First-principles data

orthorhombic Pt5Ag (Cmmm)
functional: HISS+SOC
density of states within about 0.2 eV of the Fermi energy: 0.624 states/eV per atom

hexagonal MgCdSSe (P63mc)
functional: DFT (r2SCAN)
E_form: -1.17 eV/atom

orthorhombic ZnS (Pmmn)
functional: DFT (r2SCAN)
lowest zone-center optical phonon frequency (negative if imaginary): 54.55 cm-1
directionally averaged lattice thermal conductivity κL at 300 K: 7.844 W/m-K
mean phonon thermal conductivity κph at 300 K, excluding phonon-isotope scattering: 8.028 W/m-K
measured: ZnS (F-43m): thermal conductivity = 27 W/(m K) (300 K)

tetragonal ZrHf2Ru (P4mm), on the lattice of ZrTa2Ru
functional: r²SCAN+SOC
computed bandgap energy: 0.00 eV

hexagonal TaZn5 (P-62m)
functional: DFT-PBEsol
in-plane ρ0 × λ (⊥ c): 10.74 10⁻¹⁶ Ω m²
ρ × λ parallel to the c axis: 22.31 10⁻¹⁶ Ω m²
VRH Poisson's ratio: 0.294
polycrystalline longitudinal elastic wave velocity vl: 4.519 km/s
transverse sound velocity vt of the polycrystalline aggregate: 2.440 km/s
Debye temperature derived from elastic moduli: 333.1 K

monoclinic Fe6Co4NiPd (C2/m)
functional: EAM (force field)
remark: doubtful: it relaxed to a cell whose proportions differ from the given one's by over 8%; without LO-TO splitting
highest Γ-point phonon frequency: 323 cm-1

rhombohedral PbB2GeO6 (R-3), on the lattice of CaB2GeO6
functional: hybrid DFT (HSE06)
computed bandgap energy: 5.32 eV

Y4N3 (I4/mmm)
functional: DFT-PBEsol
mean atomic volume: 16.5 Å^3/atom

trigonal Hf2N2Se (P-3m1)
functional: DFT (r2SCAN)
static dielectric constant: 23.5

rhombohedral RbSr2O6At (R-3)
functional: PET-MAD-S 1.6 (machine-learned potential)
polycrystalline shear modulus in the Voigt-Reuss-Hill approximation: 18.52 GPa
E_VRH: 49.08 GPa
elastic stiffness coefficient c11: 96.33 GPa
elastic stiffness coefficient c12: 46.43 GPa
elastic stiffness coefficient c13: 18.91 GPa
elastic stiffness coefficient c33: 72.63 GPa

trigonal ZrVI6 (P-31m), at 4 GPa
functional: rVV10
remark: not the ground state
net magnetization: 0.31 μ_B/atom

TaWMo2 (C2/m)
functional: r²SCAN+D3(BJ)-ATM+SOC
density of states within about 0.2 eV of the Fermi energy: 0.379 states/eV per atom
⟨vF⟩: 7.596 10⁵ m/s

trigonal GaAl3As2Sb2 (P3m1), +3.38% shear strain between [0001] and [11-20]
functional: DFT (r2SCAN)
lowest zone-center optical phonon frequency (negative if imaginary): 44.15 cm-1

hexagonal Nb4GeC2Sb (P-6m2)
functional: DFT (r2SCAN)
cell parameter a: 3.320 angstrom
c: 12.69 angstrom
crystal density: 8.087 g/cm3
mean nearest-neighbour distance: 2.367 angstrom

rhombohedral BaPtZnIn (R3m), +1.5% uniaxial strain along [0001]
functional: hybrid DFT (HSE06)
mean atomic volume: 27.1 Å^3/atom

orthorhombic InGaS3 (Cmc21)
functional: r²SCAN+D3(BJ)+SOC
mean atomic volume: 22.3 Å^3/atom